| formula | space group | experimental value | theory | result |
|---|---|---|---|---|
| Gd2CCl2 | P3m1 | - | r2SCAN+rVV10 | calculated least direct gap 1.12 eV |
| monoclinic AgAuO$_{2}$ | P2$_{1}$/c | - | HSE06 hybrid DFT | calculated least direct gap 2.21 eV; density 9.46 g/cm³; energy above competing phases -16 meV/atom |
| tetragonal Rb$_{2}$PdS$_{6}$ | I4/m | - | HSE06 hybrid DFT | calculated least direct gap 2.32 eV |
| tetragonal LiTlO$_{2}$ | P-4m2 | - | HSE06 hybrid DFT | calculated least direct gap 1.54 eV |
| rhombohedral Ba$_{2}$Be$_{2}$O$_{3}$Te | R32 | - | DFT (PBE) | calculated least direct gap 2.82 eV |
| tetragonal K$_{2}$PdCl$_{4}$ | P4/mmm | optical gap = 1.83 eV (single crystal, 8 K, optical absorption), density = 2.67 g/cm³ (298 K) | HSE06+D3 | calculated least direct gap 3.16 eV; density 2.80 g/cm³; energy above competing phases -48 meV/atom |
| monoclinic Li$_{4}$Ba$_{3}$Ti$_{2}$N$_{6}$ | C2/m | - | r2SCANh | calculated least direct gap 2.23 eV; density 4.65 g/cm³ |
| HgF2 | Pnma | - | HSE06 hybrid DFT | calculated least direct gap 2.71 eV |
| Ni2PdS6 | P21/c | - | HSE06 hybrid DFT | calculated least direct gap 1.68 eV |
| rhombohedral FeB$_{3}$O$_{6}$ | R-3c | - | r2SCAN+U | calculated least direct gap 3.00 eV |
| trigonal Li$_{2}$HfI$_{6}$ | P-31m | - | HSE06 hybrid DFT | calculated least direct gap 2.79 eV |
| orthorhombic Cs$_{2}$Ga$_{2}$GeAs$_{4}$ | Ima2 | - | r2SCAN meta-GGA | calculated least direct gap 1.26 eV |
| La2Fe2S5 | Cmc21 | - | r2SCAN meta-GGA | calculated least direct gap 0.52 eV |
| KFeS2 | I-4m2 | - | DFT (PBE) | calculated least direct gap 0.49 eV |
| orthorhombic Cs$_{2}$Te | Cmcm | Cs2Te (Pnma): band gap = 3.2 eV (p-type) | HSE06 hybrid DFT | calculated least direct gap 2.15 eV |
| trigonal Ti$_{5}$Se$_{4}$S$_{2}$Cl$_{8}$ | P3 | - | HSE06 hybrid DFT | calculated least direct gap 0.77 eV |
| rocksalt AgI | - | AgI (wurtzite, P63mc): band gap = 2.8 eV (300 K) | HSE06 hybrid DFT | calculated least direct gap 3.43 eV |
| cubic Cs$_{2}$TiBr$_{6}$ | Fm-3m | - | HSEsol | calculated least direct gap 2.78 eV; density 4.35 g/cm³; energy above competing phases -81 meV/atom |
| orthorhombic SrGa$_{2}$S$_{4}$ | Fddd | - | HSE06 hybrid DFT | calculated least direct gap 4.01 eV |
| AuInP2S6 | P-31c | - | HSE06 hybrid DFT | calculated least direct gap 1.73 eV |
| rhombohedral BaSrHg$_{2}$O$_{4}$ | R-3m | - | HSE06 hybrid DFT | calculated least direct gap 4.01 eV |
| triclinic Hg$_{4}$O$_{2}$BrF | P-1 | - | HSE06 hybrid DFT | calculated least direct gap 2.62 eV |
| Na4SrSI4 | P42/m | - | HSE06 hybrid DFT | calculated least direct gap 4.35 eV |
| orthorhombic Cs$_{2}$WSe$_{4}$ | Pnma | - | HSE06 hybrid DFT | calculated least direct gap 2.26 eV; calculated band gap with spin-orbit coupling 2.23 eV |